Benchmark for Ca3Fe2Ge3O12 garnet

Volume. Calculations give 11.74 Å³/atom with r²SCAN+U. Measurements give 11.69 Å³/atom (300 K, diffraction).

Néel temperature. Calculations give 11 K with r²SCAN+U. Experiment gives 11.5 K (garnet).